crystal; symmetry; case; method; remark; highest spin magnetic moment among all atomic sites [μ_B]; observed
orthorhombic zirconium tantalum ruthenium oxide (Zr2TaRuO8); Imm2; -; DFT-PBEsol; -; 0.771; -
Mn2NiAg; P4/mmm; (110) surface, 8.1 Å film; DFT-PBE; -; 3.757; -
monoclinic LiN3Na2O6; Cm; neutral O monovacancy (VO) (site 1 of 2), supercell of 24 atoms; DFT-PBEsol; doubtful; 0.867; -
MnZnO3; R32; -; DFT (r2SCAN); -; 2.425; -
rhombohedral BiMn2O6Sb; R3; -; hybrid DFT (HSE06); -; 4.047; -
monoclinic GeMg2N4Si; Pc; neutral Si monovacancy (VSi), supercell of 32 atoms; DFT-PBE; -; 0.530; -
TiNbO4; -; (100) film, about 13 Å thick ({110} on the underlying tetragonal axes), with S for the outermost O; HSEsol; -; 0.215; -
hexagonal barium strontium manganese oxide (BaSrMn2O6); P-6m2; -; DFT (r2SCAN); not the ground state; 2.796; -
orthorhombic BrCrS; Pmmn; -; rev-vdW-DF2; -; 2.887; ordered moment 3.09 μB (for Cr, at 1.8 K, by neutron diffraction, on a powder)
O3-CrKS2; -; -; DFT-PBE; -; 2.952; ordered moment 3.04 μB (for Cr, powder neutron diffraction)
rhombohedral cobalt nickel titanium oxide (CoNiTi2O6); R3; -; r2SCAN+rVV10; not the ground state; 2.515; -
trigonal ordered AlSe0.75S0.25; P3m1; As-for-S substitution (AsS), 25% As substitution; r2SCAN+D4; -; 0.194; -
cubic potassium rubidium chromium fluoride (KRbCrF6); F-43m; -; PBE+U; -; 2.057; -
ClCrI2; -; atomically thin sheet; hybrid DFT (HSE06); -; 2.974; -
monoclinic manganese vanadium oxide (Mn2V2O7); C2/m; -; r2SCAN+rVV10; -; 3.829; Mn2V2O7 (alpha, triclinic, P-1): ordered moment 5.19 μB (single crystal, for Mn, 4 K, single-crystal neutron diffraction refinement)
orthorhombic barium strontium copper oxide (BaSrCuO3); Pmmn; (1 0 0) slab, 3.7 Å slab; DFT-PBE; doubtful; 0.136; -
tantalum chromium selenide (Ta3CrSe8); -; atomically thin sheet; hybrid DFT (HSE06); -; 2.552; -
LuScFe4O8; C2/m; -; hybrid DFT (HSE06); not the ground state; 3.712; -
rhombohedral CrSiTe3; R-3; atomically thin sheet, 1 ML; r2SCAN+D3(BJ); -; 3.321; -
rhombohedral C2HfSi; R3m; Y-for-Hf substitution (YHf), (0001) biaxial strain ε_∥ = +2.25% (ordered-cell indexing), 1 of 7 sublattice sites; DFT (r2SCAN); -; 0.391; -
MnFeTe2; P-3m1; (11-20) surface, 4.1 Å film; DFT-PBE; -; 4.081; -
CrGeTe3; -; atomically thin sheet; rSCAN; -; 3.230; -
orthorhombic manganese iron cobalt phosphide (Mn2FeCo3P3); Amm2; -; DFT (LDA); -; 2.417; -
rhombohedral NiAu intermetallic; R-3m; neutral antisite Au on the Ni sublattice (AuNi), supercell of 32 atoms; DFT-PBE; -; 0.423; -
cubic perovskite CaF3Rb; -; neutral Rb monovacancy (VRb), supercell of 40 atoms; DFT-PBEsol; doubtful: the cell's symmetry or starting geometry may have kept it from a lower structure; 0.051; -
FeBr3; R-3; sheet, 1 layer; DFT (LDA); -; 3.656; -
orthorhombic titanium tantalum niobium oxide (TiTa2NbO8); Imm2; (0 1 0) slab, 6.9 Å slab; DFT-PBEsol; doubtful; 0.477; -
trigonal HgMnSeTe (11-20) surface; P3m1; 8.8 Å slab; DFT-PBEsol; not the ground state; 4.164; -
hexagonal tantalum manganese sulfide (Ta4MnS8); P63/mmc; -; optB86b-vdW; -; 3.835; Mn0.25TaS2 (alloy): ordered moment 4.2 μB (for Mn, 4.2 K)
orthorhombic Br2CrGaS2; Pmm2; -; DFT (LDA); -; 2.669; -
monoclinic MgP2S6Ti; C2; -; hybrid DFT (HSE06); not the ground state; 1.330; -
NiTiO3; R3c; -; DFT-PBE; "not the ground state; doubtful"; 1.516; NiTiO3 (ilmenite, R-3): ordered moment 2.25 μB (for Ni)